Calculated properties

* CdVO3 (1 0 0) surface [Pnma], slab thickness = 21.4 Å: r²SCAN+D3(BJ) ionization energy 3.99 eV
* Ta2MoO6 (0 0 1) surface [P42/mnm], slab thickness = 17.0 Å: SCAN+rVV10 (remark: doubtful: it includes the strain energy of another functional's geometry) surface energy 2.54 J/m2
* CdHg2C3N6 [C2/m]: SCAN+rVV10 volume 13.7 Å³/atom
* TaFePt2 [I4/mmm], (100) surface, 3.8 Å film: HSE06 density of states within about 0.2 eV of the Fermi level 0.576 states/eV per atom, largest spin moment on one atom 3.292 μB
* NaCoNi2O6 [C2/m]: r²SCAN (remark: doubtful) hole mass (harmonic mean over directions) 6.478 m_e
* γ′-trinickel aluminide [Pm-3m]: GGA-PBEsol density of states within about 0.2 eV of the Fermi level 0.889 states/eV per atom, mean Fermi velocity 2.392 10⁵ m/s, spin polarisation near the Fermi level -38.06 %, largest spin moment on one atom 0.252 μB; vs expt.: ordered moment = 0.075 μB (cubic Cu3Au type (L1_2), for Ni, magnetisation)
* Zr2Nb [P4/nmm]: HSE06 density of states within about 0.2 eV of the Fermi level 1.183 states/eV per atom
* Ti2GaC MAX phase (10-10) surface, slab thickness = 7.9 Å: GGA-PBEsol (remark: doubtful) density of states within about 0.2 eV of the Fermi level 0.652 states/eV per atom
* CuCo2Te4 [I41/amd], Cu_{i}⁰ defect, 28-atom host supercell: GGA-PBEsol density of states within about 0.4 eV of the Fermi level 0.445 states/eV per atom
* MoNiB2 [P21/m], C_{i}⁰ defect, 32 atoms per supercell, pure elements as reference: GGA-PBEsol defect formation energy 3.28 eV
* SrCa3Rh [P-1], (001) surface, 7.0 Å film: r²SCAN work function 2.61 eV
* moissanite-6H (carborundum), Mo_{Si} defect (site 3 of 3), 1 in every 24 substituted: HISS theoretical gap between filled and empty levels 1.904 eV, net spin moment of the cell 2 μB, largest spin moment on one atom 1.207 μB
* Mo4InGeC2 [P-6m2]: r²SCAN volume 14.0 Å³/atom
* ordered Ga0.25Al0.75P0.5As0.5 [Cmm2], Sn_{Ga} defect, 1 in every 4 substituted: r²SCAN+D3(BJ)-ATM substitution energy 1.82 eV
* Zr4ZnGa [I422]: OFR2 density of states within about 0.4 eV of the Fermi level 1.006 states/eV per atom
* Cs2MgCl4 (1 0 0) surface [I4/mmm], slab thickness = 10.1 Å: PET-MAD-S 1.6 (machine-learned potential) surface energy 0.23 J/m2
* Ga2BN3 (1 0 0) surface [Imm2], slab thickness = 8.8 Å: vdW-DF2 electron affinity 3.80 eV
* Ti3Ru [Cmcm]: r²SCAN+rVV10+SOC theoretical band gap 0.00 eV
* In2GaNSb2 [P3m1]: vdW-DF-cx density of states within about 0.2 eV of the Fermi level 0.220 states/eV per atom
* Pd2Sn4Sb [R-3m]: GGA-PBEsol density of states within about 0.2 eV of the Fermi level 0.504 states/eV per atom, shear modulus (Hill average) 18.17 GPa, Young's modulus (Hill average) 50.71 GPa, elastic constant C11 106.3 GPa, elastic constant C12 64.49 GPa, elastic constant C13 70.99 GPa
* Ca6TiO8 [Fm-3m], N_{O} defect (5-fold site), N doping level: 12.5%: LDA net spin moment of the cell 1 μB
* Sn2SiSeS3 [Cm]: HSE06 mean distance from Se to its nearest neighbour 2.322 Å, mean distance from S to its nearest neighbour 2.114 Å
* Y5RhAu4 (1 1 0) surface [P4/mmm], slab thickness = 5.0 Å: GGA-PBEsol density of states within about 0.2 eV of the Fermi level 0.947 states/eV per atom
* Nb12Al5SiC6 [P-62m]: MACE-MPA-0 (machine-learned potential) bulk modulus 167 GPa